Calculated properties

compound  symmetry  system  functional  remark  result  observed
Pb2SeTe  P4/mmm  -  DFT (r2SCAN)  -  volume 32.3 Å³/atom  -
monoclinic ordered SnS0.75Se1.25  Cm  ordered Cm structure with 33% unlike-atom pairs  PET-OMat-S+D3(BJ) (machine-learned potential)  -  formation energy -0.43 eV/atom  -
PtPdNi2Ge4  Pm  -1.5% uniaxial strain along [010]  DFT (PBEsol)  -  longest distance from Pt to its first shell of neighbours 2.932 Å; mean transverse strain 0.592 %  -
CoH  Fm-3m  -  DFT (PBEsol)  -  lattice constant a 3.652 Å; density 8.171 g/cm³; mean distance to the nearest neighbour 1.826 Å  a = 3.712 Å (powder, 95 K, neutron diffraction)
B-phase VO2  -  -  PET-OMat-S (machine-learned potential)  -  volume 12.0 Å³/atom  volume 11.42 Å³/atom (diffraction)
Nb5MoC3N3  P3m1  -0.75% biaxial strain in the (0001) plane  DFT (r2SCAN)  -  volume 10.7 Å³/atom  -
orthorhombic TaSi  Cmmm  -  DFT (r2SCAN)  -  volume 15.6 Å³/atom  -
C15 TaV2  Fd-3m  +2% strain along [001], no Poisson relaxation  r2SCAN+D3(BJ)+SOC  -  density of states within about 0.2 eV of the Fermi level 1.332 states/eV per atom; energy relative to the unstrained cell 5.225 meV/atom; uniaxial stress, positive in tension 5.499 GPa  -
tetragonal GaNbO4  P-4m2  -  DFT (r2SCAN)  -  formation energy -2.46 eV/atom  -
AlN  -  -2.4% strain along [11-20], no Poisson relaxation  HSE06@PBE  -  calculated band gap 5.84 eV  unstrained AlN (2H, P63mc): band gap 6.2 eV (300 K)
NbWSe2Te2  P3m1  -  DFT (PBE)  -  density of states within about 0.2 eV of the Fermi level 0.559 states/eV per atom  -
trigonal Ga2AlN3  P3m1  under biaxial strain of +1.5% in the (0001) plane  LDA+SOC  -  calculated band gap 2.32 eV  Ga2AlN3 (alloy, P63mc): band gap 4.09 eV (film, photoluminescence peak)
Hf3AlN  Cmcm  +0.75% biaxial strain in the (001) plane  DFT (PBE)  -  volume 17.0 Å³/atom  -
trigonal YbMg2SbBi  P3m1  under uniaxial strain of -2.25% in the [0001] direction  DFT (PBE)  -  lattice constant a 4.742 Å; density 6.336 g/cm³; mean distance to the nearest neighbour 2.971 Å; shortest distance from Mg to its first shell of neighbours 2.892 Å  -
orthorhombic Ga2AlAsSb2  Imm2  shear strain of +3% between the [001] and [100] directions  DFT (PBE)  doubtful: the gap is so narrow that the bands may be crossed or inverted  calculated smallest direct gap 0.063 eV  -
rock salt AlSb  -  pressurized to 0.5 GPa  HSE06+D3(BJ)  -  calculated band gap 0.00 eV  AlSb (cubic, F-43m) at ambient pressure: band gap 1.62 eV (298 K)
La3Al  P63/mmc  on the lattice of Ce3Al  DFT (PBEsol)  -  density of states within about 0.2 eV of the Fermi level 1.125 states/eV per atom  -
trigonal ordered PtS1.5Se0.5  P3m1  pressurized to 1 GPa  HSE06@PBE  -  calculated band gap 0.61 eV  -
trigonal ScGe2SbTe5  P3m1  under biaxial strain of -1.5% in the (0001) plane  rev-vdW-DF2  -  lattice constant a 4.151 Å; lattice constant c 17.27 Å; density 6.121 g/cm³; mean distance to the nearest neighbour 2.916 Å; shortest distance from Te to its first shell of neighbours 2.874 Å; longest distance from Te to its first shell of neighbours 3.256 Å  -
orthorhombic MgHf2O5  Cmcm  -  MACE-MPA-0 (machine-learned potential)  without LO-TO splitting  highest zone-center phonon frequency 682 cm-1  -
NaCl  -  -  DFT (PBE)  without LO-TO splitting  highest zone-center phonon frequency 152 cm-1  NaCl (Fm-3m): highest zone-centre phonon 164 cm⁻¹ (film, far-infrared transmission)
CdI2-type TiTe2  -  -  DFT (PBEsol)  -  volume 25.4 Å³/atom  volume 26.76 Å³/atom (diffraction)
rhombohedral K4ZnAs2  R-3m  -  PET-MAD-S 1.6+D3(BJ) (machine-learned potential)  -  lowest optical phonon at the zone centre (negative if imaginary) 40.95 cm⁻¹  -
rhombohedral Rb3Au3Sb2  R-3m  -  DFT (PBE)  -  lattice constant a 6.636 Å; lattice constant c 22.01 Å; density 6.475 g/cm³; mean distance to the nearest neighbour 3.097 Å  a = 6.443, c = 21.69 Å (diffraction)